First-principles data

formula; space group; case; functional; remark; result; experimental value
Fe15Co; Pm-3m; +1% uniaxial strain along [001]; GGA-PBEsol; -; "density of states within about 0.4 eV of the Fermi level 0.840 states/eV per atom; spin polarisation near the Fermi level 25.77 %; largest spin moment on one atom 2.338 μB; energy relative to the unstrained cell 0.712 meV/atom; uniaxial stress, positive in tension 1.974 GPa"; -
MgZn3O4; Amm2; -2.4% biaxial strain in the (010) plane; PBE+D3(BJ); -; mean electron effective mass 0.23 m_e; -
LiAg7; Fm-3m; shear strain of +4.5% between the [001] and [110] directions; SCAN; -; "energy relative to the unstrained cell 5.312 meV/atom; shear stress 2.174 GPa"; -
GaN; P6_3/mmc; -; LDA (VWN); -; calculated smallest direct gap 1.137 eV; GaN (wurtzite, P63mc): band gap 3.4 eV (optical)
RuCoAl2; P4/mmm; -; PET-OMat-S (machine-learned potential); -; volume 12.7 Å³/atom; -
hexagonal Ge2Sb2Te5; P-3m1; -; HSE; -; calculated band gap 0.43 eV; optical gap 0.5 eV (hexagonal)
Au2InSnSb2; R3m; -0.75% uniaxial strain along [0001]; GGA-PBE; -; "density of states within about 0.2 eV of the Fermi level 0.427 states/eV per atom; energy relative to the unstrained cell -0.015 meV/atom; uniaxial stress, positive in tension -0.083 GPa"; -
TaNbMo2Al12; Pmmm; -3.6% axial strain in the [100] direction; r²SCAN; -; "longest distance from Mo to its first shell of neighbours 2.921 Å; mean transverse strain 1.237 %"; -
K3As; P6_3/mmc; with the lattice vectors of K3P; GGA-PBEsol; -; "elastic constant C33 39.65 GPa; elastic constant C44 5.96 GPa; Poisson's ratio (Hill average) 0.301; longitudinal speed of sound in a polycrystal 3.578 km/s; transverse speed of sound in a polycrystal 1.910 km/s; elastic Debye temperature 195.6 K"; -
MnFe6Co; P4/mmm; under biaxial strain of -1.5% in the (001) plane; MEAM (force field); -; volume 11.6 Å³/atom; -
ordered Mg0.5Zn0.5O; P3m1; +3% axial strain in the [0001] direction; GGA-PBEsol; -; "energy relative to the unstrained cell 3.882 meV/atom; uniaxial stress, positive in tension 3.834 GPa"; -
rhombohedral BiAlO3; -; (0001) in-plane biaxial strain of -2.25%, no out-of-plane cell relaxation; HSE06@PBE; -; calculated band gap 3.97 eV; -
ε-CoSi; -; -; PET-OMat-S (machine-learned potential); -; "longitudinal speed of sound in a polycrystal 7.485 km/s; transverse speed of sound in a polycrystal 4.178 km/s; elastic Debye temperature 625.4 K"; Debye temperature 510 K (calorimetric)
NbAs; I4_1md; under biaxial strain of -1.2% in the (001) plane; GGA-PBEsol; -; "lattice constant a 3.400 Å; lattice constant c 11.74 Å; density 8.214 g/cm³; mean distance to the nearest neighbour 2.593 Å; shortest distance from Nb to its first shell of neighbours 2.593 Å; longest distance from Nb to its first shell of neighbours 2.597 Å"; "unstrained NbAs (I41md): a = 3.45, c = 11.671 Å (single crystal, 295 K, single-crystal X-ray diffraction); unstrained NbAs (tetragonal, I41md): density 7.93 g/cm³"
Cr2OSI2; Pmm2; -; LDA; -; formation energy -0.95 eV/atom; -
Cr3Ge2; P-6m2; -; PET-OMat-S (machine-learned potential); -; formation energy 0.07 eV/atom; -
TaNbO5; P2/m; -; GGA-PBEsol; -; calculated band gap 2.66 eV; -
FeCo2Pt; Cm; +0.75% axial strain in the [001] direction; EAM (force field); -; volume 11.9 Å³/atom; -
ferroelectric LiNbO3; R3c; +1.5% biaxial strain in the (0001) plane; PET-MAD-S 1.6 (machine-learned potential); without LO-TO splitting; highest zone-center phonon frequency 855 cm-1; unstrained LiNbO3 (R-3): highest zone-centre phonon 738 cm⁻¹ (powder, Raman scattering)
Pt3PdGe2Si2; Pm; +1.6% axial strain in the [001] direction; LDA; -; density of states within about 0.2 eV of the Fermi level 0.269 states/eV per atom; -
ordered Ge0.625Si0.375; P3m1; +1.2% axial strain in the [1-100] direction; GGA-PBEsol; without LO-TO splitting; highest zone-center phonon frequency 469 cm-1; -
ZrTiWSi6; P2; -; PET-OMAD-S (machine-learned potential); -; "shear modulus (Hill average) 109.3 GPa; Young's modulus (Hill average) 266.0 GPa; Poisson's ratio (Hill average) 0.216; longitudinal speed of sound in a polycrystal 6.916 km/s; transverse speed of sound in a polycrystal 4.162 km/s; elastic Debye temperature 563.7 K"; -
ordered WGe0.5Si1.5; Amm2; under biaxial strain of +1.5% in the (100) plane; GGA-PBEsol; -; "longest distance from W to its first shell of neighbours 2.751 Å; strain normal to the (100) plane -0.528 %"; -
PtBiSb; R3; under biaxial strain of -0.5% in the (0001) plane; PET-MAD-S 1.6 (machine-learned potential); -; "energy relative to the unstrained cell 0.619 meV/atom; mean in-plane stress, positive in tension -0.811 GPa"; -
SrFe3Ge; P4/nmm; -; GGA-PBE; -; net magnetic moment 1.26 μB/atom; -
MgHf2O5; Cmcm; +1.5% axial strain in the [001] direction; GGA-PBEsol; -; volume 13.2 Å³/atom; -
NiZnSb; F-43m; -; GGA-PBEsol; -; "density of states within about 0.2 eV of the Fermi level 0.370 states/eV per atom; mean Fermi velocity 8.601 10⁵ m/s; Drude plasma energy (mean over directions) 6.723 eV; resistivity times mean free path, ρλ (mean over directions) 9.792 10⁻¹⁶ Ω m²"; -
Mn2PtNi5; Pmmm; +1% axial strain in the [100] direction; GGA-PBEsol; -; volume 11.5 Å³/atom; -
InAlAsP; Pmm2; under biaxial strain of -2% in the (001) plane; GGA-PBEsol; -; volume 23.5 Å³/atom; -
ThBi2; P4/nmm; at 2 GPa; r²SCAN+SOC; -; volume 31.3 Å³/atom; ThBi2 (P4/nmm) at ambient pressure: volume 31.27 Å³/atom (diffraction)
Tl2SnCl6; Fm-3m; under biaxial strain of +0.8% in the (110) plane; PET-MAD-S 1.6 (machine-learned potential); -; "energy relative to the unstrained cell 0.359 meV/atom; mean in-plane stress, positive in tension 0.257 GPa"; -
BaSrZr2O6; Pmm2; +2.4% axial strain in the [001] direction; LDA; -; "longest distance from Zr to its first shell of neighbours 2.221 Å; mean transverse strain -0.587 %"; -